compound & space group & case & functional & remark & result & observed \\
\hline
BeHg₃S₄ & P4̄3m & - & r2SCAN+SOC & - & electron effective mass 0.12 electron masses & - \\
NbV₃O₁₀ & P1 & - & DFT-HSE06 & - & transverse speed of sound in a polycrystal 1.838 km/s; elastic Debye temperature 228.4 K & - \\
ordered In₀.₂₅Ga₀.₅Al₀.₂₅As & Pmm2 & +0.8% biaxial strain in the (100) plane & DFT-PBEsol & - & energy relative to the unstrained cell 1.312 meV/atom; mean in-plane stress, positive in tension 1.087 GPa & - \\
Cu₂SnSSe₂ & Cmc2₁ & - & DFT-PBEsol & - & volume 21.7 Å³ per atom & - \\
Ti4GaSn & P-6m2 & -1.5% biaxial strain in the (11-20) plane & DFT-r2SCAN & - & calculated band gap 0.00 eV & - \\
CdMgZn2Te4 & I-4 & - & evGW0@PBEsol & - & calculated smallest direct gap 2.332 eV & - \\
LaCd & Cmcm & - & DFT-PBEsol & - & formation energy -0.28 eV per atom & - \\
Hf₂MoPt & P4/mmm & - & r2SCAN+SOC & - & formation energy -0.67 eV per atom & - \\
LuAt₃ & Cmcm & on the lattice of LaAt3 & PET-MAD-S 1.6+D3(BJ) (machine-learned potential) & - & lowest optical phonon at the zone centre (negative if imaginary) 14.14 cm⁻¹ & - \\
Ge₂Si & P3̄m1 & - & MACE-MPA-0 (machine-learned potential) & - & volume 22.3 Å³ per atom & - \\
V₂Pd & Fmmm & - & vdW-DF2 & doubtful: it includes the strain energy of another functional's geometry & formation energy -0.03 eV per atom & - \\
CrMn₂Ru & Fm3̄m & - & MACE-MPA-0 (machine-learned potential) & - & longitudinal speed of sound in a polycrystal 5.396 km/s; transverse speed of sound in a polycrystal 2.790 km/s; elastic Debye temperature 393.9 K & - \\
Al3PAsSb & P3m1 & +2.4% biaxial strain in the (11-20) plane & DFT-r2SCAN & without LO-TO splitting & highest zone-center phonon 410 cm⁻¹ & - \\
ordered In₀.₂Al₀.₈P₀.₆As₀.₄ & R3m & at 1.5 GPa & DFT-HSE06 & - & calculated band gap 1.80 eV & - \\
RbKLiBi & P2₁/m & - & WC & - & energy of mixing from Rb2LiBi and K2LiBi in the Cmcm structure 0.619 meV/atom & - \\
ordered CuAlS₁.₅Te₀.₅ & C2 & +2.25% biaxial strain in the (100) plane & DFT (LDA) & - & volume 19.9 Å³ per atom & - \\
Zr5Zn & P-62m & - & DFT-PBEsol & - & density of states within about 0.2 eV of the Fermi level 0.971 states/eV per atom; shear modulus (Hill average) 42.38 GPa; Young's modulus (Hill average) 111.0 GPa; elastic constant C11 151.9 GPa; elastic constant C12 61.03 GPa; elastic constant C13 70.72 GPa & - \\
As₅AlN₃P₃ & P3m1 & - & DFT-r2SCAN & - & volume 20.5 Å³ per atom & - \\
MgRh₃In₂ & P3̄m1 & - & rMS-RPBEl & doubtful: it includes the strain energy of another functional's geometry & formation energy -0.53 eV per atom & - \\
Ba₂WO₅ & Pnma & - & DFT-r2SCAN & - & lattice constant a 7.422 Å; lattice constant b 5.736 Å; lattice constant c 11.53 Å; density 7.285 g/cm³; mean distance to the nearest neighbour 2.095 Å; shortest distance from W to its first shell of neighbours 1.834 Å & a = 7.383, b = 5.714, c = 11.47 Å (single crystal, single-crystal X-ray diffraction, on the paper's own axes) \\
Zr₃Cu₄Ga₂ & P6̄2m & - & HISS & - & volume 16.1 Å³ per atom & - \\
H₂AlCl₅ & P1 & - & DFT (LDA) & - & formation energy -1.18 eV per atom & - \\
Co₂AlSi & Fm3̄m & - & DFT-r2SCAN & without LO-TO splitting & highest zone-center phonon 377 cm⁻¹ & - \\
ordered Mg₀.₂₅Hg₀.₁₂₅Zn₀.₆₂₅Se & P3m1 & - & DFT-PBEsol & without LO-TO splitting & highest zone-center phonon 331 cm⁻¹ & - \\
TaZrCrMo₃ & R3m & - & AM05 & - & formation energy -0.03 eV per atom & - \\
La₅YAu₄Hg₂ & I4mm & - & DFT-r2SCAN & - & density of states within about 0.4 eV of the Fermi level 0.853 states/eV per atom & - \\
ordered Sr₀.₂₅Ba₀.₇₅S & P4/mmm & - & mBEEF & - & volume 32.2 Å³ per atom & - \\
CaLuNi₂As₂ & P3̄m1 & - & DFT-r2SCAN & - & density 7.324 g/cm³; mean distance to the nearest neighbour 2.540 Å; lattice constant a 3.987 Å; lattice constant c 7.941 Å; mean distance from the Lu site to its 12 nearest neighbours 2.962 Å & - \\
HfFe₄Pd & F4̄3m & - & TM & doubtful: it includes the strain energy of another functional's geometry & formation energy -0.19 eV per atom & - \\
K₆OTe₂ & P3̄m1 & - & mBJ & - & electron effective mass 0.39 electron masses & - \\
In₂Al₂N₃As & Pm & - & DFT-r2SCAN & - & volume 15.3 Å³ per atom & - \\
Sn3Ge3Si2 & Pmm2 & - & DFT-r2SCAN & - & lattice constant a 4.189 Å; lattice constant b 4.218 Å; lattice constant c 11.98 Å; density 4.944 g/cm³; mean distance to the nearest neighbour 2.544 Å & - \\